Simulation summary

r2SCAN+rVV10 predicts that the bismuth copper tungsten oxide BiCuW2O8 (C2/m, #12) has a calculated band gap of 1.42 eV. Experiment gives BiCuW2O8 (P1) a band gap of 1.97 eV (powder, band-edge photoluminescence).

r2SCANh predicts that PbTi8O3(CO3)15 (P1, #1) has a calculated band gap of 3.02 eV.

r2SCAN+rVV10 predicts that NaCu(CO3)(SO4) (P2_1, #4) has a calculated band gap of 0.92 eV.

r2SCAN meta-GGA gives intermetallic SrAu10Zn2 (Fmmm, #69) a calculated band gap of 0.00 eV.